## magnesium telluride in R-3m, No. 166
r²SCAN+rVV10 results
bulk modulus K: 52 GPa

## Ag2HgGeTe3S in Cm
r²SCAN+rVV10 results
bulk modulus K: 39 GPa

## HfGeTe in P4/nmm
r²SCAN+D4 results
bulk modulus K: 46 GPa

## HfZr2B6 in R-3m, No. 166
r²SCAN+rVV10 results
bulk modulus K: 251 GPa

## zirconium orthogermanate in I41/a, No. 88
r²SCAN+rVV10 results
bulk modulus K: 234 GPa
measured: bulk modulus 238 GPa (high-pressure angle-dispersive powder X-ray diffraction)

## half-Heusler LuPdSb
r²SCAN results
bulk modulus K: 102 GPa

## NaInSe2 in R-3m, No. 166
r²SCAN+rVV10 results
bulk modulus K: 46 GPa

## CdBeSi2N4 in Pmn21, No. 31
r²SCAN+rVV10 results
bulk modulus K: 192 GPa

## Cu2BeO2 in I4/mmm, No. 139
r²SCAN+U results
bulk modulus K: 106 GPa

## Li2Ba3Te2F4 in I4/mmm
r²SCAN results
bulk modulus K: 42 GPa

## Tl2PdAs4Se6S2 in Cm, No. 8
r²SCAN+rVV10 results
bulk modulus K: 24 GPa

## K2SnSi3As6 in C2/c
r²SCAN results
bulk modulus K: 36 GPa